Ag$_2$ClBr (space group R$\bar{3}$m, No. 166), under biaxial strain of +1.5% in the (0001) plane
functional: revPBE+D3(BJ)
average volume per atom: 22 Å3/atom

Pb2MgSSe2 (space group Immm), +2% biaxial strain in the (010) plane
functional: PBEsol
average volume per atom: 26 Å3/atom

TaNbSiGe (space group Pmm2)
functional: PBEsol
average volume per atom: 16 Å3/atom

NiFe (space group Pm$\bar{3}$m, No. 221)
functional: r2SCAN
average volume per atom: 11 Å3/atom
lab value: NiFe (P4/mmm): volume = 11.49 Å³/atom (diffraction)

Ba2YNbO6 (space group Fm-3m), -0.75% biaxial strain in the (110) plane
functional: SevenNet-0 (machine-learned potential)
average volume per atom: 16 Å3/atom
lab value: unstrained Ba2YNbO6 (Fm-3m): volume = 14.99 Å³/atom (diffraction)

HfTa$_2$C$_3$ (space group P$\bar{3}$m1, No. 164), uniaxially strained by -0.5% along [1$\bar{1}$00]
functional: SevenNet-0 (machine-learned potential)
average volume per atom: 12 Å3/atom

Ba2ZrPbO6 (space group P4/mmm)
functional: WC
average volume per atom: 15 Å3/atom

germanium dioxide (space group I4$_1$/amd, No. 141)
functional: rigid-ion Morse (force field)
average volume per atom: 10 Å3/atom
lab value: GeO2 (P42/mnm): volume = 9.26 Å³/atom (diffraction)

low quartz (silica)
functional: revPBE
average volume per atom: 13 Å3/atom
lab value: volume = 12.54 Å³/atom (diffraction)

SnSi3O8 (space group Fmm2)
functional: MACE-MPA-0 (machine-learned potential)
average volume per atom: 20 Å3/atom

GaBNSb (space group R3m, No. 160), at p = 9 GPa
functional: PET-MAD-S 1.6 (machine-learned potential)
average volume per atom: 14 Å3/atom

TiMo$_2$CrB$_4$ (space group Amm2, No. 38)
functional: PBE
average volume per atom: 10 Å3/atom